HSE03 predicts that a sheet of SiSSe [P3m1] (1 layer) has a calculated smallest direct gap of 2.027 eV.

LDA (VWN) gives a sheet of 1T-HfS2 [P-3m1] (2 layers) a calculated smallest direct gap of 1.839 eV.

DFT (LDA) gives a sheet of InGaSSe [R3m] (1 layer) a calculated smallest direct gap of 1.824 eV.

DFT-PBE gives the (010) surface of SnSi₅ [Imm2, no. 44] (H-terminated 11.9 Å slab) a calculated smallest direct gap of 0.599 eV.

PBE0@PBE predicts that the (010) surface of GeSi₂N₄ [P2₁/m, no. 11] (4.4 Å thick) has a calculated smallest direct gap of 2.790 eV.

HSE06@PBE gives the (112̄0) surface of InGaAlP₃ [P3m1, no. 156] (5.9 Å thick) a calculated smallest direct gap of 1.390 eV.

Measurements on bulk SiO2 (P42/mnm) find an optical gap of 8.75 eV (single crystal, 290 K, optical absorption threshold). PBE0@PBE predicts that the (100) surface of alpha-cristobalite silicon(IV) oxide (7.6 Å thick) has a calculated smallest direct gap of 8.284 eV.

hybrid DFT (HSE06) predicts that NaCl-type potassium hydride has a calculated smallest direct gap of 4.525 eV.

hybrid DFT (HSE06) predicts that the (11-20) surface of In4As3Sb [P3m1] (11.1 Å film) has a calculated smallest direct gap of 1.102 eV.

PBE0@PBE predicts that the (100) surface of SnSi₂ [I4̄m2, no. 119] (H-terminated 8.2 Å slab) has a calculated smallest direct gap of 2.107 eV.

DFT-PBEsol gives the (010) surface of příbramite (copper antimony diselenide) (4.0 Å thick) a calculated smallest direct gap of 0.848 eV.

HSE06@PBE gives a sheet of In2Ga2S3Te [Cm] (2 layers) a calculated smallest direct gap of 1.744 eV.

HSE06@PBE gives NaAgCl₂ [P4/mmm, no. 123] a calculated smallest direct gap of 4.797 eV.

PBE+D3(BJ) gives the (11-20) surface of GaBAs2 [R3m] (7.5 Å film) a calculated smallest direct gap of 1.041 eV.

DFT (r2SCAN) predicts that the (11-20) surface of SrGaAl2As [P3m1] (4.2 Å film) has a calculated smallest direct gap of 0.920 eV.

revTPSS predicts that KMgAs [P6₃mc, no. 186] has a calculated smallest direct gap of 0.512 eV.